| Crystal | Space group | Case | expt. | Method | Remark | Result |
|---|---|---|---|---|---|---|
| (0001) Au3Ag surface | P63/mmc, hexagonal | 7.2 Å film | - | HSE06 | - | mean density of states in a window of roughly ±0.2 eV centred on EF 0.330 states/eV per atom |
| (100) ZrCoSi surface | P4/nmm, tetragonal | 9.3 Å film | - | r2SCAN | - | mean density of states in a window of roughly ±0.2 eV centred on EF 0.667 states/eV per atom |
| L12 Fe3Ni | Pm-3m | (111) surface, 4.0 Å film | - | r2SCAN | - | magnetization M 2.36 Bohr magnetons per atom |
| K2LiGaAs2 | Cmce, orthorhombic | Pb_Ga, 1 in 4 | - | PBEsol+D3 | doubtful: it includes the strain energy of another functional's geometry | energy of substitution 1.55 eV |
| (001) TaW2 surface | C2/m, monoclinic | 18.2 Å film | - | PET-OMat-S (machine-learned potential) | - | surface energy 3.30 J/m^2 |
| (100) PtSbSe surface | Pmn21, orthorhombic | 10.2 Å film | - | r2SCAN+D3(BJ) | - | surface energy 0.93 J/m^2 |
| Mg2Pd5Ag5 | C2/m, monoclinic | - | - | vdW-DF-C09 | - | mean density of states in a window of roughly ±0.4 eV centred on EF 0.336 states/eV per atom |
| Mn2Ni4Zn3 | C2/m | (001) surface, 14.7 Å film | - | MACE-MPA-0 (machine-learned potential) | - | surface energy 1.43 J/m^2 |
| wurtzite indium monoarsenide | - | Ta_In, 1 in 18 | InAs (wurtzite, P63mc): band gap 0.44 eV (nanostructure, 300 K, polarized photocurrent spectroscopy) | HSE12 | doubtful: a hybrid seldom loses a moment, so this one has probably kept a false state from its start | calculated width of the largest electronic gap close to EF 0.804 eV; net spin magnetisation per cell 0.000 μ_B; largest local spin magnetic moment μ_spin 0.000 μ_B |
| CuInS2 | Pnma | (100) surface, 19.2 Å film | CuInS2 (chalcopyrite, I-42d): electron affinity 4.04 eV | PBEsol | - | E_vac − E_CBM 5.12 eV |
| (101) Cu2Al5 surface | I4/mmm, tetragonal | 8.3 Å film | - | GAM | doubtful | mean density of states in a window of roughly ±0.2 eV centred on EF 0.359 states/eV per atom |
| HfV6P4 | P-6m2, hexagonal | neutral vanadium antisite on the phosphorus site (9-fold site), 33-atom cell | - | HSE06 | - | mean density of states in a window of roughly ±0.4 eV centred on EF 0.592 states/eV per atom |
| Sr6Hg4Sn3Ge | C2 | - | - | r2SCAN | doubtful: it includes the strain energy of another functional's geometry | enthalpy of mixing ΔH_mix from the Immm end members Sr3Hg2Sn2 and Sr3Hg2Ge2 3.033 meV atom⁻¹ |
| SrMg9Y2 | C2/m, monoclinic | Ca_Mg (site 2 of 3), 1 in 27 | - | optB88-vdW | - | mean density of states in a window of roughly ±0.4 eV centred on EF 0.791 states/eV per atom |
| NbFeP | Pnma | (010) surface, 3.6 Å film | - | PBEsol+SOC | - | magnetization M 0.28 Bohr magnetons per atom |
| ordered In0.8Ga0.2As | I4/m, tetragonal | - | - | r2SCAN | - | E_f -0.12 eV atom⁻¹ |